According to PBE+D3(BJ), a neutral Se vacancy in β-GaSe (32-atom cell, Se-rich) has an E_f of 2.90 eV.

At the PBE+D3(BJ) level, a neutral interstitial O atom in hexagonal niobium molybdenum selenide (NbMoSe4) in P-6m2 (24-atom cell, from the pure elements) shows an E_f of -0.67 eV.

According to DFT-PBEsol, monoclinic potassium nitride (KN3) in C2/m has an atomic volume of 20.2 Å³/atom. In the lab, KN3 (I4/mcm) shows a volume of 16.62 Å³/atom (diffraction).

According to DFT-PBE, tetragonal ordered PbHf0.5Ti0.5O3 in I4/m has a theoretical band gap of 2.21 eV.

At the DFT-PBEsol level, rutile VO2 in P42/mnm shows a density of states within about 0.2 eV of the Fermi energy of 0.507 states/eV per atom, a spin polarisation in the vicinity of the Fermi level of 82.60 % and a largest local magnetic moment (spin contribution) of 1.016 μ_B.

According to MACE-MPA-0 (machine-learned potential), CaCd2Sb2 in P-3m1 has a ΔHf of -0.47 eV atom⁻¹.

According to DFT-PBE, the (110) surface of WSiO4 in I41md (4.3 Å film) (remark: doubtful: it includes the strain energy of another functional's geometry) has a surface energy per unit area of 0.78 J m-2.

According to LAK, a 2D sheet of monoclinic cadmium titanium chloride (CdTiCl6) in C2 (2 layers) has a valence band maximum below the vacuum level of 8.27 eV.

At the WC level, monoclinic ordered Sn0.5Ge0.5S(010) surface in Cm (5.8 Å film) shows a valence band maximum below the vacuum level of 4.12 eV.

According to optB86b-vdW, a Pb atom occupying a Mo lattice site in cubic molybdenum cobalt silicide (MoCoSi) in F-43m (1 in 8) (remark: doubtful) has a density of states within about 0.4 eV of the Fermi energy of 0.799 states/eV per atom.

According to DFT (LDA), a 2D sheet of trigonal Pd3P2S8 in P-3m1 (3 layers) has an electron effective mass m* of 1.63 m_e.

At the CHGNet 0.3.0 (machine-learned potential) level, the (10-10) face of indium nitride (InN) (6.1 Å film) shows a surface energy per unit area of 0.65 J m-2.

According to DFT-PBE, orthorhombic vanadium niobium oxide (VNbO4) in Imm2 has an atomic volume of 18.1 Å³/atom.

At the HSE06@PBE level, rutile-type CaBr2 shows a theoretical largest energy gap near the Fermi level of 5.684 eV and a theoretical HOMO-LUMO gap of 5.684 eV.

At the DFT (LDA) level, orthorhombic ordered Ga0.5Al0.5N(100) surface in Pmn21 (4.8 Å film) shows an EA of 4.24 eV.

According to DFT-PBEsol, monoclinic ordered Si1.5Ge0.5C in P21 has an average distance between C and its 4 nearest neighbours of 1.960 Å.

According to revPBE+D3(BJ), rock-salt NaCl in Fm-3m has a theoretical band gap of 5.52 eV. As measured, NaCl (Fm-3m) has a band gap of 8.5 eV (NaCl structure, approximate value).

At the AM05 level, tetragonal intermetallic La2Bi in I4/mmm shows a ΔHf of -0.75 eV atom⁻¹.

According to r2SCAN+rVV10, a 2D sheet of orthorhombic tin oxide (SnO) in Pmn21 (1 layer) has a valence band maximum below the vacuum level of 5.72 eV. Experimentally, SnO (P4/nmm) has an ionisation energy of 4.65 eV (film, p-type, measured in air, photoelectron spectroscopy in air).

At the HSE06@PBE level, a 2D sheet of rhombohedral ordered InSe0.5S0.5 in R3m (2 layers) shows a theoretical band gap of 1.85 eV.

According to Stillinger-Weber (force field), orthorhombic ordered Cd0.25Zn0.75S0.5Te0.5 in Cmm2 has an atomic volume of 25.3 Å³/atom.

At the DFT (LDA) level, rhombohedral intermetallic Ag4Al in R-3m shows a density of states within about 0.4 eV of the Fermi energy of 0.289 states/eV per atom.

At the DFT-r2SCAN level, a neutral Al vacancy (site 4 of 4) in monoclinic ordered AlP0.75Sb0.25 in Cm (32-atom cell, from the pure elements) shows an E_f of 4.88 eV.

According to DFT-PBE, the (11-20) face of hexagonal tantalum vanadium nitride (TaVN2) in P-6m2 (5.7 Å film) has a WF of 4.21 eV.